C4H6F4Li2N2O11S4 (P-1): theory against experiment

Volume
- expt.: 12.76 Å³/atom (223 K, diffraction)
- calculated, r2SCAN+rVV10: 11.85 Å³/atom